{"formula": "CuPtF₆", "sg": "R3̄", "case": "substitutional bismuth on the platinum site (Bi_Pt), 1 of 4 replaced", "xc": "r2SCAN+D3(BJ)-ATM", "remark": "doubtful: it includes the strain energy of another functional's geometry", "substitutional energy [eV]": -4.22}
{"formula": "wolframite-type NiMoO₄", "sg": "P2/c", "case": "substitutional niobium on the molybdenum site (Nb_Mo), 1 of 4 replaced", "xc": "HSE06 hybrid DFT", "theoretical largest gap near E_F [eV]": 1.390, "theoretical energy separation between the highest filled and lowest empty states [eV]": 0.625, "net spin magnetic moment per cell [μB]": 7, "highest spin moment of any atom [μB]": 1.702, "experiment": "undoped NiMoO4 (P2/c): band gap = 1.7 eV (polycrystal, 295 K, optical reflectance edge)"}
{"formula": "AgCu₂PSe₄(100) surface", "sg": "I4̄2m", "case": "5.7 Å thick layer", "xc": "DFT-LDA", "theoretical direct band gap [eV]": 1.493}
{"formula": "AgHg₂AlS₄", "sg": "I4̄2m", "xc": "HISS", "theoretical band gap [eV]": 2.04}